Computed values

According to vdW-DF-cx, the (010) surface of AlTaN2O [Cc] (9.2 Å film) has a VBM depth below vacuum of 4.97 eV.
According to PBE+D3(BJ), a freestanding sheet of BiSbSe₃ (remark: doubtful) has a VBM depth below vacuum of 5.88 eV.
At the PBEsol+D3 level, the (100) surface of In2GaAs3 [I-4m2] (4.2 Å film) shows a VBM depth below vacuum of 5.03 eV.
At the HSE06@PBE level, the (010) surface of SnGeO4 [Cmmm] (13.3 Å film) shows a VBM depth below vacuum of 8.81 eV.
In experiments on AlN (P63mc), the ionisation energy is 9.5 eV (air-exposed epitaxial film, unchanged after sputter and anneal, synchrotron ARUPS). At the PBE level, wurtzite AlN(10-10) [P6₃mc] (16.2 Å film) shows a VBM depth below vacuum of 5.64 eV.
At the r2SCAN+rVV10 level, a freestanding sheet of ε-InSe [P-6m2] (1 layer) shows a VBM depth below vacuum of 6.31 eV.
According to HSE06, the (100) surface of Hg2ZnTe3 [Imm2] (9.1 Å film) has a VBM depth below vacuum of 5.53 eV.
Experiment gives SnS2 (P-3m1) an ionisation energy of 6.44 eV (single crystal, 300 K, slight surface contamination, possible band bending, XPS). At the PBE+D3 level, a sheet of 4H-SnS2 [P63mc] (3 layers) shows a VBM depth below vacuum of 6.74 eV.
According to HSE06@PBE, a (11-20) film of LiInS2 (about 8 Å thick (on the ordered crystal's own axes), with Te for the outermost S) has a VBM depth below vacuum of 6.39 eV.
At the PBE+D3 level, 4H-SiC(10-10) (5.4 Å film, hydrogen-capped) shows a VBM depth below vacuum of 5.10 eV.
At the PBE+U level, the (0001) surface of geikielite (MgTiO3) [R-3] (13.9 Å film) shows a VBM depth below vacuum of 5.72 eV.
According to HSE06, the (11-20) surface of Cd3SSeTe [P3m1] (4.4 Å film) has a VBM depth below vacuum of 6.27 eV.
When GaN (P63mc) is measured, the ionisation energy is 7.5 eV (p-type; sum of electron affinity and band gap). At the PBE0@PBE level, zinc blende GaN(110) [F-43m] (7.9 Å film) shows a VBM depth below vacuum of 6.97 eV.
According to r²SCAN, a freestanding sheet of tetradymite-type Bi₂Te₂Se (1 layer) has a VBM depth below vacuum of 5.64 eV.
At the HSE03 level, a freestanding sheet of Bi₂InSbTe₆ (remark: doubtful) shows a VBM depth below vacuum of 5.33 eV.
At the PBEsol level, PdF₄(100) [I4₁md] (6.6 Å film) shows a VBM depth below vacuum of 8.87 eV.
Measurements on CdSe (P63mc) find an ionisation energy of 6.6 eV (photoemission threshold). According to optB88-vdW, wurtzite CdSe(10-10) (18.7 Å film) has a VBM depth below vacuum of 5.86 eV.
At the PBE level, FeTeS(010) [P2₁/c] (5.9 Å film) (remark: doubtful) shows a VBM depth below vacuum of 4.68 eV.
At the revPBE+D3 level, a freestanding sheet of ordered Sb₂S₁.₅Te₁.₅ [Cm] (2 layers) (remark: doubtful) shows a VBM depth below vacuum of 5.52 eV.
According to HSE06, ordered Mg₀.₂Zn₀.₈S₀.₂Se₀.₈(11-20) [R3m] (6.0 Å film) has a VBM depth below vacuum of 6.37 eV.
At the r²SCAN level, Al₆P₂As₃Sb(010) [Cm] (6.1 Å film) shows a VBM depth below vacuum of 5.53 eV.
At the revTPSS level, t-ZrO₂(100) (5.4 Å film) shows a VBM depth below vacuum of 4.91 eV.
In the lab, the (110) surface of ZnS (F-43m) shows an ionisation energy of 7.5 eV ((110) face, photoemission). According to PBE, zinc blende ZnS(110) (15.4 Å film) has a VBM depth below vacuum of 6.07 eV.
According to PBE, AlBN₂(010) [Pmc2₁] (10.1 Å film) has a VBM depth below vacuum of 5.23 eV.